Task: estimate the MACE-MPA-0 (machine-learned potential) result for SrYSi [P4/nmm].
Answer: volume per atom 29.8 Å3/atom

Q: What does GGA-PBEsol give for monoclinic MoCu [No. 11]?
A: The electronic DOS in a window of about ±0.2 eV centered on the Fermi energy is 0.523 states/eV per atom, the average electron speed at the Fermi level is 4.643 10⁵ m/s, the free-carrier plasma energy averaged over all directions is 5.619 eV and the mean ρ_0 × λ over crystal directions is 9.194 10⁻¹⁶ Ω m².

Q: What does GGA-PBEsol give for monoclinic HfNb2TaC4 [No. 10]?
A: The lowest zone-center optical phonon frequency (negative if imaginary) is 110.5 cm-1, the λ is 0.629 and the electron mean free path λ (300 K) is 4.988 nm.

Q: What does GGA-PBEsol give for α-PbBiVO5 (under 5 GPa)?
A: The a-axis lattice constant is 5.440 Å, the unit-cell edge length b is 6.865 Å, the unit-cell edge length c is 7.091 Å, the theoretical density is 8.129 g/cm³, the mean NN distance is 1.906 Å and the shortest O–neighbor distance in the first coordination shell is 1.696 Å.
In experiments on PbBiVO5 (P-1), a = 5.609, b = 7.111, c = 7.298 Å (298 K, X-ray and neutron diffraction, on the paper's own axes).

Q: What does r²SCAN give for cubic LiBa2TiO6 [No. 225]?
A: The calculated band-gap energy is 0.00 eV.

Q: What does mBEEF give for tetragonal Cd4Zn2Al [No. 139] (remark: doubtful: it includes the strain energy of another functional's geometry)?
A: The E_f is 0.13 eV/atom.

Q: What does MS0 give for YMnRuP2 [I-4m2]?
A: The volume per atom is 14.8 Å3/atom.

Task: estimate the r²SCAN result for CaVZnF6 [P312] (+1.2% biaxial strain in the (0001) plane).
Answer: highest spin magnetic moment among all atomic sites 2.433 μ_B, strain-induced change in total energy 1.107 meV per atom and ⟨σ_∥⟩ (tension positive) 1.126 GPa

Task: estimate the r2SCAN-L result for hexagonal Mo2Co3Ag [No. 187].
Answer: calculated band-gap energy 0.00 eV

Q: What does GW (G0W0 from HSE06) give for rhombohedral SrBi2ZrO6 [No. 146] (under 4 GPa)?
A: The calculated band-gap energy is 4.42 eV.

Q: What does r2SCAN+D3(BJ) give for rhombohedral Ga3AlP3Sb [No. 160]?
A: The harmonic mean of the directional hole effective masses is 0.208 m_e.

Q: What does r2SCAN-L give for monoclinic Be2Si2PSb3 [No. 5]?
A: The conduction-band effective mass is 0.37 m_e.

Task: estimate the PET-MAD-S 1.6+D3(BJ) (machine-learned potential) result for trigonal HfTi3Si2C6 [No. 156].
Answer: E_f -0.26 eV/atom

Q: What does HSE give for Pd5CdP [P4/mmm]?
A: The calculated band-gap energy is 0.00 eV.

Task: estimate the GGA-PBEsol result for hexagonal KLuO2 [No. 194] (remark: without LO-TO splitting).
Answer: highest optical phonon frequency at Γ 499 cm-1

Q: What does GGA-PBEsol give for rhombohedral NiGaSb [No. 166]?
A: The elastic stiffness constant C33 is 128.2 GPa, the elastic stiffness constant C44 is 34.38 GPa, the free-carrier plasma energy averaged over all directions is 5.873 eV, the intraband plasma energy for polarisation parallel to the basal plane is 5.769 eV, the Drude plasma frequency for light polarized along c is 6.076 eV and the mean ρ_0 × λ over crystal directions is 11.16 10⁻¹⁶ Ω m².

Q: What does WC+SOC give for hexagonal CaAg3B [No. 187]?
A: The electronic DOS in a window of about ±0.2 eV centered on the Fermi energy is 0.401 states/eV per atom.

Q: What does r²SCAN give for cubic magnesium silicide (under uniaxial strain of +1.2% in the [001] direction)?
A: The volume per atom is 21.4 Å3/atom.
Experiment gives unstrained Mg2Si (Fm-3m) a volume of 21.34 Å³/atom (diffraction).

Q: What does GGA-PBEsol give for tetragonal TaRu2Si [No. 123]?
A: The lowest zone-center optical phonon frequency (negative if imaginary) is 131.2 cm-1.

Q: What does SevenNet-0+D3(BJ) (machine-learned potential) give for tetragonal LiTl4F5 [No. 87]?
A: The lowest zone-center optical phonon frequency (negative if imaginary) is 36.63 cm-1.

Task: estimate the r²SCAN result for Mg5ZnO6 [P4/mmm] (+1% biaxial strain in the (001) plane).
Answer: a-axis lattice constant 3.007 Å, unit-cell edge length c 12.54 Å, theoretical density 4.141 g/cm³, mean NN distance 2.085 Å, shortest Zn–neighbor distance in the first coordination shell 2.120 Å and longest Zn–neighbour distance in the first coordination sphere 2.127 Å

Task: estimate the GGA-PBEsol result for orthorhombic tungsten diboride [No. 59].
Answer: volume per atom 9.4 Å3/atom
Experiment gives WB2 (P6/mmm) a volume of 8.03 Å³/atom (diffraction).

Q: What does r²SCAN give for orthorhombic MoRu3Al2 [No. 65]?
A: The electronic DOS in a window of about ±0.2 eV centered on the Fermi energy is 0.323 states/eV per atom, the free-carrier plasma energy averaged over all directions is 3.703 eV and the mean ρ_0 × λ over crystal directions is 18.59 10⁻¹⁶ Ω m².

Task: estimate the GGA-PBEsol result for W4CuAgAl6 [C2/m].
Answer: electronic DOS in a window of about ±0.4 eV centered on the Fermi energy 0.544 states/eV per atom, G_Hill 63.98 GPa, Hill-averaged Young's modulus 170.8 GPa, ν_H 0.335, polycrystalline longitudinal sound velocity 5.072 km s⁻¹ and v_t (polycrystal) 2.528 km s⁻¹